DFT results

Cd1 Cu2 Se2 Si1 Te2 (C2, No. 5) was studied in GLLB-SC, where its calculated band-gap energy equals 1.23 eV.
Within RS-DDH, N4 P1 Sc1 Zn2 (I-4, No. 82) (constrained to the Zn2GaPN4 lattice) is found to have a calculated band-gap energy of 3.39 eV.
Ag3 Au1 Ca1 (I4mm, No. 107) was studied in DFT-r2SCAN, where its calculated band-gap energy equals 0.00 eV.
Within DFT-PBEsol, Ir1 O6 Sr2 Zr1 (C2/m, No. 12) (under an applied pressure of 4 GPa) is found to have a calculated band-gap energy of 0.00 eV.
Within DFT-HSE06, La2 O6 Sc1 Y1 (P-6m2, No. 187) is found to have a calculated band-gap energy of 3.03 eV.
Within HSEsol, Ca4 Co1 Ga8 Ni3 (Cm, No. 8) (constrained to the Ba4CoNi3Ga8 lattice) is found to have a calculated band-gap energy of 0.00 eV.
Al3 B1 N2 P2 (P3m1, No. 156) was studied in vdW-DF-cx, where its calculated band-gap energy equals 0.00 eV.
Within DFT-r2SCAN, Ag2MnSeO6 (R3) (spins up-up-down) is found to have a calculated band-gap energy of 0.57 eV.
α-PbO2-type SnO2 (uniaxial [001] strain of -2.4%) was studied in HSEsol, where its calculated band-gap energy equals 3.16 eV. As measured, SnO2 (Pbcn) has a band gap of 3.74 eV (film, optical transmission).
V3Co2Pt (P4/mmm) was studied in DFT-HSE06, where its calculated band-gap energy equals 0.00 eV.
ordered Hf0.5Zr0.5B2 (P6/mmm, No. 191) (ε_biax = -1% in the (10-10) plane) was studied in DFT-HSE06, where its calculated band-gap energy equals 0.00 eV.
Within DFT-r2SCAN, ordered Sr0.5Ca0.5PdIn2Si (C2, No. 5) is found to have a calculated band-gap energy of 0.00 eV.
Within DFT-HSE06, SrRuN3 (Cmcm) is found to have a calculated band-gap energy of 0.00 eV.
Within HISS, In3 Pd2 Pt1 Ti3 (P-62m, No. 189) is found to have a calculated band-gap energy of 0.00 eV.
Within DFT (LDA), Au2CuSn4 (C2/m) (+4.5% biaxial strain in the (010) plane) is found to have a calculated band-gap energy of 0.00 eV.
Within DFT-PBEsol, Al2 Fe1 La3 O9 (Cmmm, No. 65) (uniaxial [010] strain of +0.8%) is found to have a calculated band-gap energy of 0.00 eV.